Simulation summary

In experiments on ZnS (β, F-43m), the band gap is 3.54 eV (300 K).
Task: estimate the HSE12 result for ZnS (P3m1).
Answer: calculated width of the largest electronic gap close to E_F 3.707 eV and calculated occupied-unoccupied gap 3.707 eV

Experimentally, BaTiO3 (P4mm) has a band gap of 3.3 eV.
Task: estimate the evGW0@r2SCAN result for tetragonal perovskite barium metatitanate.
Answer: calculated width of the largest electronic gap close to E_F 3.854 eV and calculated occupied-unoccupied gap 3.854 eV

As measured, undoped Se (hexagonal, P3121) has a band gap of 1.74 eV (300 K, direct).
Task: estimate the GW (G0W0@r2SCAN) result for substitutional Mn (Mn_{Se}) in gray elemental selenium (x_Mn = 11.1%) (remark: doubtful).
Answer: calculated width of the largest electronic gap close to E_F 0.632 eV and calculated occupied-unoccupied gap 0.632 eV

Task: estimate the HSE06 result for a substitutional Co impurity at the Fe site (Co_{Fe}) in calcium lanthanum iron oxide (Ca2LaFeO6) (R-3, #148) (1 out of 4) (remark: not the ground state; doubtful).
Answer: calculated width of the largest electronic gap close to E_F 1.966 eV

Q: What does r2SCAN give for a substitutional Ta impurity at the vanadium site (Ta_{V}) in niobium vanadium oxide (NbVO5) (P21/m, #11) (x_Ta = 12.5%)?
A: The calculated width of the largest electronic gap close to E_F is 2.058 eV and the calculated occupied-unoccupied gap is 2.058 eV.

Q: What does HSE06 give for a substitutional Si impurity at the P site (Si_{P}) in Au2 K1 P1 Se4 (I222, #23) (1 out of 4)?
A: The calculated width of the largest electronic gap close to E_F is 1.229 eV and the calculated occupied-unoccupied gap is 0.000 eV.

Task: estimate the HSE06 result for MgZn3SeTe3 (Pmm2).
Answer: calculated width of the largest electronic gap close to E_F 2.196 eV and calculated occupied-unoccupied gap 2.196 eV

Task: estimate the HSE06 result for a substitutional Cd impurity at the Ag site (Cd_{Ag}) in gold silver fluoride (AuAgF6) (P312, #149) (1 out of 6).
Answer: calculated width of the largest electronic gap close to E_F 1.877 eV and calculated occupied-unoccupied gap 0.000 eV

Q: What does r2SCAN give for a neutral Ag vacancy (V_{Ag}) in silver gold sulfide (AgAuS2) (P21/c, #14) (32-atom supercell)?
A: The calculated width of the largest electronic gap close to E_F is 0.347 eV and the calculated occupied-unoccupied gap is 0.000 eV.

Task: estimate the r2SCAN result for In1 Na3 O8 P2 (C2/m, #12).
Answer: calculated width of the largest electronic gap close to E_F 4.237 eV and calculated occupied-unoccupied gap 4.237 eV

Task: estimate the HSE06 result for a substitutional H impurity at the C site (H_{C}) (4-fold site) in Al6 C3 N2 (R-3m, #166) (1 out of 9).
Answer: calculated width of the largest electronic gap close to E_F 1.183 eV and calculated occupied-unoccupied gap 0.000 eV

In the lab, undoped ZnSnP2 (I-42d) shows a band gap of 1.45 eV (298 K).
Q: What does SCAN0 give for a substitutional Ni impurity at the Sn site (Ni_{Sn}) in chalcopyrite zinc tin diphosphide (I-42d, #122) (1 out of 10)?
A: The calculated width of the largest electronic gap close to E_F is 0.614 eV, the total magnetic moment per cell is 2 Bohr magnetons and the maximum local spin moment is 1.234 Bohr magnetons.

In the lab, ZnGa2Se4 (I-4) shows a band gap of 2.2 eV (defect chalcopyrite, 298 K, approximate).
Task: estimate the HSE06 result for defect chalcopyrite ZnGa2Se4 (I-4).
Answer: calculated width of the largest electronic gap close to E_F 2.489 eV and calculated occupied-unoccupied gap 2.489 eV

Q: What does PBE0-1/3 give for a neutral In-on-Al antisite (next to 2 As and 2 Sb) in In2AlAsSb2 (Pm) (24-atom cell)?
A: The calculated width of the largest electronic gap close to E_F is 1.637 eV and the calculated occupied-unoccupied gap is 1.637 eV.

Task: estimate the HSE06 result for a neutral Ge interstitial (Ge_{i}) in potassium trichlorogermanate (P-1, #2) (30-atom supercell).
Answer: calculated width of the largest electronic gap close to E_F 2.647 eV and calculated occupied-unoccupied gap 2.647 eV

In experiments on undoped Sr2MnGe2O7 (P-421m), the band gap is 3.5 eV (powder, diffuse reflectance).
Task: estimate the PBEsol result for a neutral O vacancy (V_{O}) (site 3 of 3) in Sr2MnGe2O7 melilite (48-atom supercell).
Answer: calculated width of the largest electronic gap close to E_F 1.021 eV and calculated occupied-unoccupied gap 1.021 eV

Task: estimate the mTASK result for tetragonal strontium molybdate(VI).
Answer: calculated width of the largest electronic gap close to E_F 4.861 eV and calculated occupied-unoccupied gap 4.861 eV

Q: What does PBEsol give for a substitutional Hf impurity at the In site (Hf_{In}) (site 2 of 2) in indium gallium phosphide (In2Ga5P7) (Cm, #8) (1 out of 4) (remark: doubtful: it relaxed to a cell whose proportions differ from the given one's by over 8%)?
A: The calculated width of the largest electronic gap close to E_F is 0.989 eV and the calculated occupied-unoccupied gap is 0.000 eV.

Measurements on MgBi2O6 (P42/mnm) find an optical gap of 1.61 eV (diffuse reflectance).
Q: What does SCAN0 give for trirutile-type MgBi2O6?
A: The calculated width of the largest electronic gap close to E_F is 1.920 eV and the calculated occupied-unoccupied gap is 1.920 eV.

Q: What does r2SCAN give for ordered Cd0.4Zn0.6S0.6Se0.4 (Cm, #8)?
A: The calculated width of the largest electronic gap close to E_F is 1.187 eV and the calculated occupied-unoccupied gap is 1.187 eV.

Q: What does HSE06 give for In substituting for Sn in SnGeO2 (P4/nmm) (1 in 8)?
A: The calculated width of the largest electronic gap close to E_F is 0.373 eV, the calculated occupied-unoccupied gap is 0.238 eV, the total magnetic moment per cell is 1 Bohr magnetons and the maximum local spin moment is 0.133 Bohr magnetons.

Q: What does HSE06+D3(BJ) give for a neutral Se-on-S antisite (site 5 of 5) in HfSn3S5Se3 (Pm) (36-atom cell)?
A: The calculated width of the largest electronic gap close to E_F is 1.014 eV and the calculated occupied-unoccupied gap is 1.014 eV.

Task: estimate the HSE06 result for a neutral Cu interstitial in TlGeSbBr6 (P312) (27-atom cell).
Answer: calculated width of the largest electronic gap close to E_F 1.980 eV, calculated occupied-unoccupied gap 0.000 eV, total magnetic moment per cell 1 Bohr magnetons and maximum local spin moment 0.163 Bohr magnetons

Experimentally, undoped TaN (ε, hexagonal B35) has a band gap of 0 eV (a metal, no gap).
Task: estimate the DD-RSH-CAM+SOC result for a substitutional P impurity at the N site (P_{N}) in tantalum(III) nitride (I41md, #109) (1 out of 18) (remark: doubtful: the k-points may have missed a band edge, or a crossing of bands).
Answer: calculated width of the largest electronic gap close to E_F 0.445 eV and calculated occupied-unoccupied gap 0.445 eV